Calculated properties

Formula & Space group & expt. & Functional & V/N [Å3/atom] \\
\hline
NiSnSb$_{2}$S$_{6}$ & P$\bar{3}$m1, #164 & - & r2SCAN+rVV10 & 21.7 \\
orthorhombic Bi$_{2}$Se$_{3}$ & - & volume 28.11 Å³/atom (diffraction) & r2SCAN+D4 & 28.8 \\
AuTaO4 & P-1 & - & DFT-r2SCAN & 13.1 \\
CSb3 & P321 & - & r2SCAN+rVV10 & 25.4 \\
RhZrSbSe$_{5}$ & Pm, #6 & - & r2SCAN+rVV10 & 23.0 \\
NbFe$_{2}$Au$_{7}$ & C2/m, #12 & - & DFT-r2SCAN & 16.6 \\
Cu3Ni2Re2O12 & Pn-3 & - & r2SCAN+U & 10.6 \\
ScB$_{3}$S$_{6}$ & P31c, #159 & - & r2SCAN+rVV10 & 19.8 \\
Bi$_{3}$SbTe$_{6}$ & R3m, #160 & - & r2SCAN+rVV10 & 34.5 \\
Re$_{4}$Ge$_{3}$ & I$\bar{4}$3d, #220 & - & DFT-r2SCAN & 15.2 \\
MgSn3As2Br2 & R3m & - & r2SCAN+rVV10 & 26.7 \\
Bi$_{2}$WTe$_{5}$ & P$\bar{1}$, #2 & - & r2SCAN+rVV10 & 31.9 \\